Computed values

Experiment gives unstrained SnSe (Fm-3m) a volume of 27.27 Å³/atom (diffraction). rev-vdW-DF2 gives α-SnSe (Pnma) (+1% uniaxial strain along [100]) an average volume per atom of 27.4 Å³ per atom.

PBE predicts that hexagonal Ru2Ta4C3N3 (#189) has an average volume per atom of 10.8 Å³ per atom.

Measurements on MgTe (P63mc) find a volume of 32.42 Å³/atom (diffraction). PET-OMat-S (machine-learned potential) predicts that wurtzite MgTe has an average volume per atom of 34.5 Å³ per atom.

LDA gives trigonal ZnCd7S8 (#156) (+1.6% isotropic strain within the (11-20) plane) an average volume per atom of 24.0 Å³ per atom.

PBE gives monoclinic NiFeAs8 (#15) an average volume per atom of 19.1 Å³ per atom.

SevenNet-l3i5 (machine-learned potential) predicts that rhombohedral InGaN2 (#166) has an average volume per atom of 11.4 Å³ per atom.

Experimentally, GaAs (F-43m) has a volume of 22.59 Å³/atom (diffraction). PBE gives wurtzite GaAs (#186) an average volume per atom of 24.0 Å³ per atom.

Experimentally, ZrN (Fm-3m) has a volume of 11.99 Å³/atom (diffraction). PET-OMat-S (machine-learned potential) gives hexagonal ZrN (#187) an average volume per atom of 12.4 Å³ per atom.

PBEsol gives rhombohedral CoAsO3 (#161) (+3% isotropic strain within the (0001) plane) an average volume per atom of 10.7 Å³ per atom.

GFN1-xTB (tight binding) gives trigonal MoSeS (#164) (remark: doubtful: it relaxed to a cell whose proportions differ from the given one's by over 8%) an average volume per atom of 19.0 Å³ per atom.

MACE-MPA-0 (machine-learned potential) predicts that tetragonal V2O2Te (#109) (at p = 10 GPa) has an average volume per atom of 15.1 Å³ per atom.

As measured, unstrained SiC (F-43m) has a volume of 10.35 Å³/atom (diffraction). EDIP (force field) predicts that 3C-SiC (F-43m) (-2% biaxial strain in the (001) plane) has an average volume per atom of 10.1 Å³ per atom.

MACE-MPA-0 (machine-learned potential) gives In2TeS (Fmmm) (-0.5% biaxial strain in the (001) plane) an average volume per atom of 31.0 Å³ per atom.

SevenNet-l3i5 (machine-learned potential) gives rhombohedral Fe4GeSi3 (#146) an average volume per atom of 11.3 Å³ per atom.

SevenNet-l3i5 (machine-learned potential) gives K2AgTiF6 (Fm-3m) an average volume per atom of 17.1 Å³ per atom.

PET-OMat-S (machine-learned potential) gives CoNi2Si6 (Immm) (+3% biaxial strain in the (001) plane) an average volume per atom of 13.4 Å³ per atom.

LDA gives orthorhombic Al4CuNiIr2 (#65) (+2.4% uniaxial deformation along [010]) an average volume per atom of 12.6 Å³ per atom.

PBE gives orthorhombic GaInCdO4 (#74) (-0.75% isotropic strain within the (100) plane) an average volume per atom of 13.1 Å³ per atom.

LDA gives PbSi5 (P3m1) an average volume per atom of 22.5 Å³ per atom.

PBE gives orthorhombic MoTiSi2 (#25) an average volume per atom of 14.8 Å³ per atom.

rev-vdW-DF2 predicts that orthorhombic Al2In2P3Sb (#38) (Ima2 ordered phase) has an average volume per atom of 25.7 Å³ per atom.

When MoN (P63mc) is measured, the volume is 10.01 Å³/atom (diffraction). r2SCAN+rVV10 predicts that WC-type MoN (P-6m2) has an average volume per atom of 10.1 Å³ per atom.

Stillinger-Weber (force field) gives HgCdSTe (P3m1) (+0.75% uniaxial strain along [11-20]) an average volume per atom of 29.1 Å³ per atom.

When unstrained PbF2 (Fm-3m) is measured, the volume is 18.02 Å³/atom (diffraction). PBEsol predicts that cubic PbF2 (#225) (-3% isotropic strain within the (111) plane) has an average volume per atom of 16.6 Å³ per atom.